DFT results

crystal & space group & case & functional & remark & result & lab value \\
\hline
FeGa2Al6 & P-62m & spins up-up-down & PBEsol+SOC & - & mean density of states in a window of roughly ±0.4 eV centred on E$_F$ 0.340 states/eV per atom; maximum atom-resolved spin moment 0.469 Bohr magnetons; max. abs. orbital moment on a single atom 0.005 Bohr magnetons; ΔE vs. the FM-start solution -2.948 meV per Fe atom & - \\
W$_3$GaC$_2$ & P6$_3$/mmc, No. 194 & - & r2SCAN meta-GGA & - & mean atomic volume 12 Å^3/atom & - \\
C14 TaCo$_2$ & P6$_3$/mmc, No. 194 & biaxial ε$_∥$ = +1.2%, (10-10) plane & PET-OMat-S (machine-learned potential) & - & mean atomic volume 13 Å^3/atom & unstrained TaCo2 (Fd-3m): volume = 12.59 Å³/atom (diffraction) \\
Zn$_5$In$_2$S$_8$ & I-4m2, No. 119 & - & DFT (PBEsol) & - & elastic-constant Debye temperature T$_D$ 305.8 K & - \\
Sc$_3$UCo$_6$Ge$_2$ & P3m1, No. 156 & - & PET-OMat-S (machine-learned potential) & - & mean atomic volume 14 Å^3/atom & - \\
Fr$_4$ZnP$_2$ & R-3m, No. 166 & - & r²SCAN+SOC & - & mean atomic volume 45 Å^3/atom & - \\
UPt$_4$Sn & F-43m, No. 216 & - & DFT (PBEsol) & doubtful & net spin moment 0.3 μB/atom & - \\
SrZnTi2N4 & P4mm & - & DFT (PBEsol) & - & enthalpy of formation -1.1 eV per atom & - \\
CdZn$_4$S$_3$Te$_2$ & Imm2, No. 44 & - & r2SCAN meta-GGA & - & unit-cell edge length a 4.068 Å; lattice constant b 4.103 Å; lattice parameter c 28.81 Å; density 5.008 g/cc; average nearest-neighbor distance 2.445 Å & - \\
Na$_2$La$_2$BiCl$_5$ & I4/mmm, No. 139 & - & HSE06+D3(BJ) & - & calculated lowest direct bandgap 0.464 eV; directionally averaged hole effective mass (harmonic mean) 0.199 m_e & - \\
Ca$_4$Ir$_2$Co$_2$AlGa & C2, No. 5 & - & HSE06 hybrid DFT & - & calculated band gap 0.0 eV & - \\
Zn$_2$SnGeAsSb$_3$ & P1, No. 1 & under 1 GPa & DFT (PBEsol) & - & unit-cell edge length a 6.037 Å; lattice constant b 6.049 Å; lattice parameter c 7.376 Å; density 5.745 g/cc; average nearest-neighbor distance 2.523 Å; minimum first-shell distance around Sb 2.587 Å & - \\